Computed values

AlB2-type chromium diboride by AM05 (remark: doubtful) → volume 7.3 Å³ per atom; vs measured: volume = 7.82 Å³/atom (diffraction)